Calculated properties

* Hg2AgCsSi2Te6 [P-1]: r²SCAN+rVV10 area-weighted mean surface energy from the Wulff construction 0.19 J m-2, area fraction of the dominant facet family in the Wulff shape 38 %, Wulff shape flatness 1.31, degree of elongation of the equilibrium particle shape 1.71, particle sphericity from the Wulff construction 0.82, ΔEf (5 nm particle) -0.231 eV atom⁻¹
* orthorhombic bismuth metasilicate [Cmc2_1]: r2SCAN meta-GGA compression modulus 75 GPa [observed: Bi2SiO5 (monoclinic ferroelectric, Cc): bulk modulus 69 GPa (300 K, high-pressure synchrotron powder XRD)]
* NaIn6Sb6 [R-3m]: r²SCAN+rVV10 magnetization M 0.00 μB per atom
* BiCa2I [Fd-3m]: r²SCAN+rVV10 density 4.91 g/cm³, energy relative to competing phases 26 meV/atom, atomization energy per atom 3.46 eV atom⁻¹
* Al7Cu16LaCa5 [I4mm]: BEEF-vdW ΔHf -0.25 eV atom⁻¹
* MnHfSi (013) surface [Pnma]: r2SCAN meta-GGA work function φ 4.09 eV
* Sn3Zr5N [P6_3/mcm]: r2SCAN meta-GGA compression modulus 127 GPa
* GaKOS [Cmcm]: r²SCAN+rVV10 volume 18.8 Å³/atom
* NbRe2C2 [R-3m]: r2SCAN meta-GGA density 14.13 g/cm³, atomization energy per atom 7.43 eV atom⁻¹, total density of states (TDOS) at EF 0.318 per eV per atom
* iron(III) vanadate-II: HSE06 hybrid DFT maximum magnetic moment on an individual atom 4.04 μB, magnetisation μ0M 0.00 T, E(lowest non-FM order) − E(FM) -19 meV per magnetic atom [observed: FeVO4 (P-1): ordered moment 4.51 μB (for Fe, the largest of three sites, along the ellipse's major axis, at 2 K, by neutron diffraction)]
* BeZnPN3 [Cc]: r2SCAN meta-GGA density 4.52 g/cm³, energy relative to competing phases 13 meV/atom, atomization energy per atom 4.68 eV atom⁻¹
* Ti4GaSi3Se4 [P-42m]: r2SCAN meta-GGA density 5.56 g/cm³, energy relative to competing phases 45 meV/atom, atomization energy per atom 4.71 eV atom⁻¹, total density of states (TDOS) at EF 0.26 per eV per atom